Calculated properties

When the strontium aluminum niobium oxide Sr2AlNbO6 (Fm-3m) is calculated with HSE06 hybrid DFT, the cell parameter a is 7.770 angstrom, the theoretical density is 5.538 g cm⁻³, the avg. NN distance rNN is 2.086 angstrom and the average distance d_avg from Sr to the 12 nearest atoms is 2.747 angstrom. Experimentally, it has a = 7.786 Å (experimental cell edge).